Task: estimate the EAM (force field) result for monoclinic Co2Pd5Pt (Pm).
Answer: atomic volume 14 A^3/atom

Task: estimate the PET-OMAD-S (machine-learned potential) result for rhombohedral GeLiSi (R3m).
Answer: elastic tensor component C44 16.57 GPa, Poisson's ratio (Hill) 0.171, aggregate compressional wave velocity V_P 4.745 km s⁻¹, shear sound speed (polycrystalline) 2.990 km s⁻¹ and Debye temperature from elastic constants 370.9 K

Q: What does PBE give for orthorhombic Fe3Sn3V2 (Ibam)?
A: The calculated band gap on the k-point mesh, which may exceed the true gap (0 if below 0.1 eV) is 0.00 eV.

Q: What does PET-MAD-S 1.6 (machine-learned potential) give for R8 Ge (R-3)?
A: The Voigt–Reuss–Hill shear modulus is 42.45 GPa, the Hill Young's modulus E_H is 102.7 GPa, the energy relative to the lonsdaleite phase is 171.4 meV/atom, the Poisson's ratio (Hill) is 0.210, the empirical Vickers hardness estimate is 6.409 GPa and the aggregate compressional wave velocity V_P is 4.479 km s⁻¹.
Experimentally, Ge (Fd-3m) has a shear modulus of 54.5 GPa (isotropic aggregate from single-crystal elastic data), a Young's modulus of 132 GPa, a microindentation hardness of 7.644 GPa and a longitudinal speed of sound of 5.41 km/s. Experimentally, Ge (diamond, Fd-3m) has a Poisson's ratio of 0.26 (300 K).

Task: estimate the r2SCAN result for tetragonal F7GeTl3 (P4/mbm) ((001)-plane biaxial strain: +1.6%).
Answer: relative change in the (001) interplanar spacing -1.607 %

Task: estimate the PBEsol result for orthorhombic ordered Hf0.25Zr0.25Ti0.5O2 (Amm2).
Answer: atomic volume 10 A^3/atom

Task: estimate the PBE result for wurtzite AsIn.
Answer: mass density 5.345 g/cc, average nearest-neighbor distance 2.673 angstrom, a 4.359 angstrom, c-axis lattice parameter 7.163 angstrom and As-site bond length averaged over the 4 nearest neighbours 2.675 angstrom
Experimentally, it has a = 4.274 Å (wurtzite). Experimentally, AsIn (F-43m) has a density of 5.5 g/cm³ (solid at its melting point).

Q: What does PBEsol give for Nb4V2C3N3 (P3m1) (+3% biaxial strain in the (11-20) plane, other dimensions held)?
A: The calculated VBM–CBM gap is 0.0 eV.

Q: What does PBEsol give for orthorhombic AlO3Y (Imma)?
A: The atomic volume is 10 A^3/atom.
As measured, AlO3Y (P63/mmc) has a volume of 12.34 Å³/atom (diffraction).

Task: estimate the rigid-ion Morse (force field) result for BaSnO3 (R-3c).
Answer: atomic volume 14 A^3/atom
When BaSnO3 (Pm-3m) is measured, the volume is 13.87 Å³/atom (diffraction).

Task: estimate the r2SCAN result for tetragonal O2PbSTi (P4/mmm).
Answer: formation energy -2.0 eV per atom

Task: estimate the PBE result for CeNi2SiGe (I4mm) (+1.12% shear strain between [001] and [110]).
Answer: average nearest-neighbor distance 2.484 angstrom, distance from nickel to the closest atom in its first coordination shell 2.313 angstrom and d_max from Ni to its first coordination shell 2.399 angstrom